DFT results

Formula & Symmetry & Case & observed & Method & Remark & Highest Γ-point phonon frequency [cm^-1] \\
\hline
In2TeS & Fmmm & - & - & PET-MAD-S 1.6 (machine-learned potential) & without LO-TO splitting & 309 \\
SnPtS$_4$ & P2/m, no. 10 & - & - & PBE+D3(BJ) & without LO-TO splitting & 332 \\
YSc & P$\bar{6}$m2, no. 187 & - & - & PBEsol & without LO-TO splitting & 193 \\
In2TeSe & - & sheet, +1% biaxial strain in its plane & - & PET-OMat-S (machine-learned potential) & without LO-TO splitting & 198 \\
layered LCO & - & +3% isotropic strain within the (0001) plane & unstrained LiCoO2 (rhombohedral layered, R-3m): highest zone-centre phonon 595 cm⁻¹ (Raman spectroscopy) & PBE & without LO-TO splitting & 545 \\
antifluorite magnesium plumbide & - & - & - & PET-OMat-S (machine-learned potential) & without LO-TO splitting & 194 \\
ordered AlSe$_{0.5}$S$_{0.5}$ & - & free-standing 2D crystal & - & PBE & without LO-TO splitting & 478 \\
Sn5Se4Te & C2/m & - & - & PET-OMat-S (machine-learned potential) & without LO-TO splitting & 126 \\
wurtzite CdTe & P63mc & - & CdTe (F-43m): highest zone-centre phonon 141 cm⁻¹ (Raman scattering) & PW91 & without LO-TO splitting & 138 \\
PdCd$_3$ & Pm$\bar{3}$m, no. 221 & - & - & PET-OMAD-S (machine-learned potential) & without LO-TO splitting & 175 \\
Ba$_2$SiMnS$_6$ & P$\bar{3}$m1, no. 164 & - & - & MACE-MPA-0 (machine-learned potential) & without LO-TO splitting & 358 \\
InAlO$_3$ & Cm, no. 8 & - & - & PBEsol & without LO-TO splitting & 761 \\
Ge$_5$Si & Imm2, no. 44 & uniaxially strained by -3% along [100] & - & GFN1-xTB (tight binding) & without LO-TO splitting & 328 \\
Hg$_2$Zn$_3$S$_4$Se & R3m, no. 160 & - & - & Stillinger-Weber (force field) & without LO-TO splitting & 453 \\
boron phosphide (BP) & - & free-standing 2D crystal & - & LDA & without LO-TO splitting & 991 \\
3C-silicon carbide & F$\bar{4}$3m, no. 216 & -0.5% isotropic strain within the (001) plane & unstrained SiC (3C (zinc blende), F-43m): highest zone-centre phonon 797.5 cm⁻¹ (292 K, FTIR reflectance) & PBEsol & without LO-TO splitting & 794 \\
Pd3Au & Pm-3m & on the lattice of Ag3Au & - & PBEsol & without LO-TO splitting & 168 \\
Ba$_2$InAsO$_6$ & P4/mmm, no. 123 & - & - & PET-OMat-S (machine-learned potential) & without LO-TO splitting & 691 \\
barium germanate (BaGeO$_3$) & R32, no. 155 & - & - & PBE & without LO-TO splitting & 734 \\
ordered CdS$_{0.5}$Se$_{0.5}$ & P3m1, no. 156 & - & - & MACE-MPA-0 (machine-learned potential) & without LO-TO splitting & 239 \\
2H-tungsten diselenide & - & 6 GPa & WSe2 (P63/mmc) at ambient pressure: highest zone-centre phonon 310 cm⁻¹ (resonant Raman scattering) & LDA & without LO-TO splitting & 318 \\
Pb$_2$ZrSnO$_6$ & P4/mmm, no. 123 & - & - & SevenNet-0 (machine-learned potential) & without LO-TO splitting & 763 \\
rhombohedral LaGaO3 & R-3c & on the lattice of GdGaO3 & - & MACE-MPA-0 (machine-learned potential) & without LO-TO splitting & 714 \\
Mn$_2$Ag$_4$GaSi & R$\bar{3}$m, no. 166 & - & - & PET-OMat-S (machine-learned potential) & without LO-TO splitting & 186 \\